Computed values

Compound; Space group; System; Functional; Remark; Result; experiment
Ba2Sr3In5Sn; P-6m2; neutral In-on-Sr antisite (5-fold site), 33-atom cell, from the pure elements; HSE06 hybrid DFT; doubtful: it includes the strain energy of another functional's geometry; defect formation energy 1.4 eV; -
Cu2GeS2Se; Imm2; (010) surface, 22.4 Å film; HISS; doubtful: it includes the strain energy of another functional's geometry; surface energy 0.3 J/m2; -
IrNiCuAl; F-43m, #216; (110) face, thickness t = 4.1 Å; r2SCAN meta-GGA; -; calculated band gap 0.0 eV; -
InAl3N4; Amm2; neutral N vacancy (next to 3 Al and 1 In), 32-atom cell; r2SCAN meta-GGA; -; "mean outward shift of the defect site's first shell of neighbours 0.020 Å; largest shift of a host atom 0.486 Å"; -
Sc5RuAu4; P4/mmm, #123; -; r2SCAN meta-GGA; -; "lattice constant a 3.320 Å; lattice constant c 17.00 Å; density 9.873 g/cm³; mean distance to the nearest neighbour 2.878 Å; shortest distance between two atoms 2.792 Å"; -
MoCo8; I4/mmm, #139; Mo_Co⁰ (next to 10 Co and 2 Mo), 27-atom simulation cell, Co-rich chemical potentials; r²SCAN+rVV10; doubtful: it includes the strain energy of another functional's geometry; defect formation energy -0.7 eV; -
Tl3NbO4; Imm2, #44; Pb_Tl (3-fold site), substitution level 1/12; r²SCAN+rVV10; -; "calculated widest gap near the Fermi level 2.510 eV; calculated gap between filled and empty levels 0.000 eV"; -
Mg2Ga2S2Se3; -; freestanding sheet; DFT-LDA; -; ionization energy 5.1 eV; -
SrCaAg; C2/m, #12; (001) face, thickness t = 14.5 Å; r2SCAN meta-GGA; -; density of states within about 0.2 eV of the Fermi level 0.808 states/eV per atom; -
Y4Ni2SnGe4; P-1, #2; -; SG4; -; density of states within about 0.4 eV of the Fermi level 0.492 states/eV per atom; -
Sr2MgBi2; Cmc2_1, #36; (110) face, thickness t = 14.1 Å; DFT (PBEsol); -; electron affinity 2.6 eV; -
GaAlO3; P2_1/m, #11; -; r2SCAN meta-GGA; -; calculated band gap 4.2 eV; GaAlO3 (alloy, R-3c): band gap 6.45 eV (film, XPS energy-loss onset)
CaPd2InGa; P4/nmm; (100) surface, 4.3 Å film; r2SCAN meta-GGA; -; density of states within about 0.2 eV of the Fermi level 0.480 states/eV per atom; -
Hf2NbB6; P6/mmm; -; DFT (PBEsol); -; "density of states within about 0.4 eV of the Fermi level 0.211 states/eV per atom; shear modulus (Hill average) 235.5 GPa; Young's modulus (Hill average) 550.8 GPa; elastic constant C11 609.7 GPa; elastic constant C12 88.23 GPa; elastic constant C13 165.5 GPa"; -
dibismuth tritelluride (Bi2Te3); R3m, #160; freestanding sheet, layer count 2; HSE06+D3; -; "mean distance to the nearest neighbour 3.083 Å; height between the outermost atoms 18.24 Å; mean spacing of the layers 10.68 Å"; -
IrCo2; P-6m2, #187; (11-20) face, thickness t = 3.9 Å; HSE06 hybrid DFT; not the ground state; work function 4.5 eV; -
Sr2Ag2In; C2/c, #15; (100) face, thickness t = 20.5 Å; TM; -; density of states within about 0.2 eV of the Fermi level 0.599 states/eV per atom; -
Ca2LaGa6; P6/mmm, #191; -; r2SCAN meta-GGA; -; lowest optical phonon at the zone centre (negative if imaginary) 59.86 cm⁻¹; -
quaternary Heusler CrFeCoGe; F-43m, #216; (110) face, thickness t = 6.0 Å; DFT (PBEsol); doubtful; "mean distance to the nearest neighbour 2.368 Å; distance between the film's outermost nuclei 4.312 Å; shortest distance between two atoms 2.283 Å"; -
Ti3ZnN; P6_3/mmc, #194; (10-10) face, thickness t = 14.7 Å; HSE06 hybrid DFT; -; calculated band gap 0.0 eV; -
B20 PtAl; P2_13, #198; (001) face, thickness t = 4.9 Å; r2SCAN meta-GGA; -; "mean distance to the nearest neighbour 2.502 Å; distance between the film's outermost nuclei 3.090 Å; shortest distance between two atoms 2.480 Å"; -
Zr2In; P6_3/mmc, #194; V_In⁰, 36-atom simulation cell, Zr-rich chemical potentials; r2SCAN meta-GGA; -; defect formation energy 2.1 eV; -
La6Ir2PtNi; R3, #146; V_Ir⁰ (next to 6 La and 1 Ni), 30 atoms/cell; HSE06 hybrid DFT; -; density of states within about 0.4 eV of the Fermi level 0.717 states/eV per atom; -
KNa2YBr3Cl3; P1, #1; -; r2SCAN meta-GGA; -; volume 31 Å³/atom; -